We ran HSE06 on MgLaNi₂Sb₂ (space group #164) and found that its volume is 20.0 A^3/atom.
When C₁₆H₁₁N₃ (space group #2) (at 2 GPa) is calculated with HSE06+D3, the volume is 8.7 A^3/atom. Experimentally, C16H11N3 (P-1) at ambient pressure has a volume of 9.89 Å³/atom (293 K, diffraction).
When TiNi5 (space group Cmmm) (+0.75% biaxial strain in the (001) plane) is calculated with MEAM (force field), the energy difference ΔE with respect to the unstrained lattice is 1.159 meV atom⁻¹ and the average of the two in-plane principal stresses (tension taken as positive) is 2.104 GPa.
When NbAsO₅ (space group #129) is calculated with MS1, the electron band mass is 0.49 m₀.
When PtCoSn (space group #12) is calculated with PBEsol, the formation energy per atom is -0.13 eV/atom.
When PtRu5Al6 (space group Cmmm) is calculated with r²SCAN, the near-Fermi-level density of states (DOS, window half-width ≈ 0.4 eV) is 0.547 states/eV per atom.
When Ta₂CrTe₆ (space group #12) is calculated with rVV10, the near-Fermi-level density of states (DOS, window half-width ≈ 0.2 eV) is 0.663 states/eV per atom, the spin polarization around the Fermi energy is 15.36 % and the maximum spin magnetic moment on a single atom is 2.833 Bohr magnetons.
We ran PBEsol on Sn₃SeTe₂ (space group #59) and found that its density ρ is 6.466 g/cm³, its avg. NN distance r_NN is 3.008 angstrom, its lattice constant a is 4.369 angstrom, its unit-cell parameter b is 13.08 angstrom, its lattice parameter c is 6.203 angstrom and its avg. NN distance at the Sn site (6 neighbors) is 3.094 angstrom.
When ScZrBi (space group #129) is calculated with PET-OMat-S (machine-learned potential), the compression modulus is 70 GPa.
We ran MACE-MPA-0 (machine-learned potential) on V10Os (space group C2/m) (remark: without LO-TO splitting) and found that its highest Γ-point phonon frequency is 277 cm^-1.
When Ca₂MnBiO₆ (space group #12) (-2.4% uniaxial strain along [010]) is calculated with HSE06, the calculated band-gap energy is 0.00 eV.
When BaCaPb (space group P4/nmm) is calculated with r²SCAN, the compression modulus is 27 GPa.